DFT results

Mg₂RhGa (P6₃/mmc, hexagonal), Al incorporated on the Ga sublattice, 1 in 8 / optB88-vdW (remark: doubtful: it includes the strain energy of another functional's geometry) / ΔE_sub -0.2 eV
Hf4AuZnC2 (P-6m2), (11-20) surface, 8.1 Å film / vdW-DF3-opt2 (remark: doubtful: it includes the strain energy of another functional's geometry) / surface energy γ 2.2 J/m^2
VMnIrNi (Pmmm, orthorhombic), neutral missing Ni atom, 32-atom cell / DFT (r2SCAN) (remark: doubtful) / avg. 1NN radial relaxation around the defect (+ outward, − inward) -0.019 angstrom / largest displacement of a host atom 0.057 angstrom
Zr₂Cu₂Zn (P4/mbm, tetragonal), neutral missing Zn atom, 30-atom cell, from the pure elements / DFT (PBEsol) / E_form 2.7 eV
Ga3Al4P7 (R3), neutral P-on-Ga antisite, 28-atom cell / RS-DDH / calculated widest gap in the density of states around EF 1.080 eV / calculated energy gap between occupied and unoccupied states 0.818 eV
Si₃C (P6̄m2, hexagonal), O incorporated on the C sublattice, 1 in 8 / hybrid DFT (HSE06) / ΔE_sub -1.5 eV
RuNiGaAl (Pmmm), Sn substituting for Al, 1 in 8 / r²SCAN+SOC / average DOS within approximately ±0.4 eV of the Fermi level 0.345 states/eV per atom
WMoSSe₃ (P2₁/m, monoclinic), freestanding sheet, 2 layers / r²SCAN+D3(BJ) / hole effective mass (harmonic mean over directions) 1.063 mₑ
MoIr₂Co(100) surface (I4/mmm, tetragonal), 5.7 Å film / hybrid DFT (HSE06) / E_vac − EF 5.0 eV
Al₄N₂PAs(112̄0) surface (P3m1, trigonal), 3.5 Å film / DFT-LDA (remark: doubtful: it includes the strain energy of another functional's geometry) / surface energy γ 0.4 J/m^2
Mn₃ReO₆(010) surface (P2₁/c, monoclinic), 5.2 Å film / DFT (r2SCAN) (remark: not the ground state) / E_vac − E_VBM 4.8 eV
Cs2In2As2O (C2/m) / DFT (PBEsol) / polycrystalline shear wave velocity 1.771 km s⁻¹ / θD from elastic constants 190.2 K
Ca2CuGe2 (C2/m) / SOGGA / average DOS within approximately ±0.2 eV of the Fermi level 0.332 states/eV per atom
Ba2Pd5B4 (C2/m), Ga substituting for B (9-fold site), 1 in 12 / DFT (r2SCAN) / a 10.57 angstrom / b-axis length 5.649 angstrom / c 7.756 angstrom / average distance from the impurity site to the 2 nearest atoms 2.099 angstrom / relative change in volume per atom 2.655 %
Fe₈Pt₆CoPd (P1̄, triclinic) / DFT (r2SCAN) / density 13.56 g cm⁻³ / average distance from each atom to its closest neighbor 2.522 angstrom / a 4.505 angstrom / b-axis length 7.125 angstrom / c 7.147 angstrom / average nearest-neighbor distance around Co (CN = 12) 2.626 angstrom
Zr₂Ge, (100)-cut slab, about 10 Å thick / DFT-LDA / E_vac − EF 3.9 eV
Ni6Co5Al (Immm) / EAM (force field) / mean atomic volume 11 Å³ per atom
Rb₂LiAlH₆ (Fm3̄m, cubic) / DFT (PBEsol) / formation energy per atom -0.3 eV/atom
β-wolfram / DFT (PBEsol) / mean atomic volume 16 Å³ per atom; vs experiment: volume = 16.42 Å³/atom (diffraction)
Sr₂SbBr (R3̄m, rhombohedral), neutral missing Sb atom, 28-atom cell / DFT (PBEsol) (remark: doubtful) / M_tot per cell 0.245 μB / max. atomic spin moment ms 0.004 μB
Na₄Ta₃NbSe₆Te₂ (Cm, monoclinic) / DFT (PBEsol) / average nearest-neighbor distance around Nb (CN = 6) 2.620 angstrom / average nearest-neighbor distance around Ta (CN = 6) 2.660 angstrom
Cs₂OsO₂F₄(010) surface (C2/m, monoclinic), 6.3 Å film / DFT (PBEsol) / calculated direct band gap 1.175 eV
Ti₃Ag₂ (I4/mmm, tetragonal), neutral Ti-on-Ag antisite defect, 25-atom cell, Ag-rich / DFT-LDA (remark: doubtful: it includes the strain energy of another functional's geometry) / E_form 0.7 eV
Ca₉Sn₃O₂ (P3̄m1, trigonal), Mg incorporated on the Ca sublattice (14-fold site), 1 in 18 / r²SCAN+D3(BJ) / ΔE_sub 1.3 eV